With rVV10, we obtain for Cu2CdSnO4 in P4mm (remark: doubtful) a maximum local spin moment of 0.124 Bohr magnetons.
Calculations on MgTi2O4 (magnesium titanium oxide) in I4/mmm, #139 with PBEsol yield a DOS within ~0.2 eV of EF of 0.556 states/eV per atom, a spin polarization near the Fermi level of 95.03 % and a maximum local spin moment of 0.971 Bohr magnetons.
With PBE+U, we obtain for CoNiF6 (cobalt nickel fluoride) in P42nm, #102 a ΔHf of -2.03 eV per atom.
Calculations on an ultrathin sheet of PbZrSe2Te with MACE-MPA-0 (machine-learned potential) (remark: doubtful: it includes the strain energy of another functional's geometry) yield a ΔHf of -0.82 eV per atom.
Calculations on SrAgSF in P4/nmm (-2.4% uniaxial strain along [001]) with PBEsol yield a cell volume per atom of 18.0 Å³/atom.
With MACE-MPA-0+D3(BJ) (machine-learned potential), we obtain for W4S3Se5 in P3m1 (+2.25% uniaxial strain along [0001]) a cell volume per atom of 19.9 Å³/atom.
Calculations on TiMoSi2 in P21/m with revTPSS yield a theoretical band-gap energy of 0.00 eV.
Calculations on CdZn3SeTe3 in P3m1, #156 with r2SCAN yield an elastic stiffness c13 of 28.84 GPa, an elastic stiffness c33 of 98.75 GPa, an elastic stiffness c44 of 17.70 GPa, a polycrystalline Poisson's ratio ν (Hill average) of 0.310, a longitudinal acoustic velocity (polycrystalline average) of 3.712 km/s and a shear sound speed (polycrystalline) of 1.948 km/s.
Calculations on Rb4CoNi3F12 (rubidium cobalt nickel fluoride) in R-3m, #166 with r2SCAN yield a magnetic moment of 0.15 μ_B/atom.
With r2SCAN, we obtain for ScInN2 (scandium indium nitride) in R-3m, #166 (+3% strain along [0001], no Poisson relaxation) a static relative permittivity of 48.3.
In experiments on CaCO3 (calcite, R-3c), the highest zone-centre phonon is 1440 cm⁻¹ (powder, film, micro-Raman). Calculations on calcite (CaCO3) with r2SCAN (remark: without LO-TO splitting) yield a highest Γ-point phonon frequency of 1443 cm-1.
Calculations on InNiSb (indium nickel antimonide) in Pna21, #33 with PBE yield a maximum local spin moment of 0.000 Bohr magnetons.
Calculations on GeSi7 in P-43m, #215 with HSE06 yield a theoretical band-gap energy of 1.00 eV.
Calculations on B2 FeAl (at p = 5 GPa) with r2SCAN yield a magnetic moment of 0.38 μ_B/atom.
Calculations on Zn6InBi in R-3m with PET-MAD-S 1.6 (machine-learned potential) yield a frequency of the lowest Γ-point optical mode (negative values denote imaginary frequencies) of -41.77 cm-1.
Experiment gives Ru (P63/mmc) a volume of 13.55 Å³/atom (diffraction). Calculations on Ru in Fm-3m, #225 with PBE yield a cell volume per atom of 13.8 Å³/atom.
Calculations on LaAlTa2O8 in C2 (+1% biaxial strain in the (100) plane) with PBE yield a CBM effective mass of 1.03 m_e.
Calculations on ZrMoN2 (zirconium molybdenum nitride) in P-3m1, #164 (P-3m1 atomic arrangement with 25% mixed pairs) with MS2 yield a DOS within ~0.4 eV of EF of 0.393 states/eV per atom.
Calculations on an ultrathin sheet of CoCl2 (cobalt chloride) (+1.5% uniaxial strain along the shortest lattice vector) with r2SCAN yield a maximum local spin moment of 2.631 Bohr magnetons, an energy relative to the unstrained structure of 0.784 meV per atom and a 2D uniaxial stress σ (positive in tension) of 0.546 N/m.
With LAK, we obtain for intermetallic ReRu in Pm-3m, #221 (remark: doubtful: it includes the strain energy of another functional's geometry) a relative energy vs. the P-3m1 polymorph of 505.2 meV per atom.
With PBE+D3(BJ), we obtain for In2GaAlS6 (indium gallium aluminum sulfide) in R3, #146 a CBM effective mass of 0.10 m_e.
Calculations on V2GaO4 (vanadium gallium oxide) in Fd-3m, #227 (+1% biaxial strain parallel to (110)) with LDA yield a DOS within ~0.4 eV of EF of 0.672 states/eV per atom, an energy relative to the unstrained structure of 1.574 meV per atom and an average in-plane stress (tensile positive) of 2.783 GPa.
With PBE, we obtain for alpha-LiAlO2 in R-3m, #166 (at p = 3 GPa) a static relative permittivity of 11.5.
Calculations on intermetallic PdCuAl4 in P4/mmm, #123 with SCAN (remark: doubtful: it includes the strain energy of another functional's geometry) yield a ΔHf of -0.36 eV per atom.
Calculations on RbCoSn3O8 (rubidium cobalt tin oxide) in Cm, #8 with PBE+U yield a maximum local spin moment of 0.000 Bohr magnetons.
Calculations on intermetallic Al3FeCo2Ni2 in I4mm, #107 (+1.6% strain along [100], no Poisson relaxation) with PBE yield a DOS within ~0.2 eV of EF of 0.473 states/eV per atom, a spin polarization near the Fermi level of -12.16 % and a maximum local spin moment of 2.789 Bohr magnetons.
With PBE, we obtain for AlInGa2O6 (aluminum indium gallium oxide) in P-3m1, #164 an elastic stiffness c33 of 284.5 GPa, an elastic stiffness c44 of 94.09 GPa, a polycrystalline Poisson's ratio ν (Hill average) of 0.325, a longitudinal acoustic velocity (polycrystalline average) of 6.973 km/s, a shear sound speed (polycrystalline) of 3.551 km/s and a Debye temperature derived from elastic moduli of 531.8 K.
Calculations on In2Al2SbPAs2 in P1, #1 (P1 atomic arrangement with 67% mixed pairs) with r2SCAN yield a cell volume per atom of 26.2 Å³/atom.
Calculations on Cs2Sc2SO3 in R-3m, #166 with PBE (remark: doubtful) yield a hole effective mass (harmonic mean over directions) of 1.884 m_e.
With PBE+U, we obtain for K2NiV2O7 (potassium nickel vanadium oxide) in P2, #3 a cell volume per atom of 17.5 Å³/atom.
With MACE-MPA-0 (machine-learned potential), we obtain for Sn2BiTaO6 (tin bismuth tantalum oxide) in Fm-3m, #225 a ΔHf of -1.71 eV per atom.
With PBE, we obtain for orthorhombic perovskite BaTiO3 (+1.5% biaxial strain parallel to (001)) an energy relative to the unstrained structure of 5.129 meV per atom and an average in-plane stress (tensile positive) of 4.179 GPa.